DFT results

| compound | space group | measured | theory | volume [Å³ per atom] |
|---|---|---|---|---|
| titanium vanadium manganese carbide (Ti3VMn2C) | #227 | - | r2SCAN | 14 |
| copper ruthenium oxide (Cu2Ru2O5) | #4 | - | r2SCAN | 11 |
| BiAl2Se5 | C2/c | - | r²SCAN+rVV10 | 29 |
| Co2Fe6VO8(PO4)3 | #1 | - | r²SCAN+U | 11 |
| TiSn3O5 | P21/m | - | r²SCAN+rVV10 | 16 |
| ordered In0.5Ga2.5N2 | #12 | - | r2SCAN | 14 |
| K2TiO2Te | #63 | - | r²SCAN+rVV10 | 24 |
| scandium hafnium nitride (ScHf2N) | #11 | - | r2SCAN | 17 |
| barium molybdenum tin arsenide (Ba2MoSnAs4) | #2 | - | r2SCAN | 29 |
| iron cobalt arsenide (FeCoAs2) | #11 | - | r2SCAN | 13 |
| titanium niobium phosphide (Ti3NbP5) | #11 | - | r²SCAN+rVV10 | 15 |
| GeSeS | #81 | - | r²SCAN+rVV10 | 25 |
| chromium tin fluoride (CrSnF7) | #20 | - | r²SCAN+U+rVV10 | 12 |
| silver platinum molybdenum telluride (Ag2PtMoTe6) | #143 | - | r²SCAN+rVV10 | 26 |
| ZrNiCu2 | Pmmn | - | r2SCAN | 14 |
| gallium niobium oxide (GaNbO2) | #11 | - | r2SCAN | 15 |
| scandium gallium boride (Sc2GaB2) | #51 | - | r2SCAN | 13 |
| LiPN2 | #122 | volume = 9.31 Å³/atom (diffraction) | r²SCAN+rVV10 | 9 |
| lanthanum zinc oxide (LaZnO2) | #129 | - | r2SCAN | 15 |
| FeCuAsI | #8 | - | r²SCAN+rVV10 | 23 |
| HfO(CO3) | #2 | - | r²SCAN+rVV10 | 11 |
| nickel boride (Ni23B6) | #225 | volume = 10.74 Å³/atom (diffraction) | PBEsol | 9 |
| hafnium carbide (Hf2C) | #136 | - | r2SCAN | 16 |
| SrV3In5 | P6/mmm | - | r2SCAN | 23 |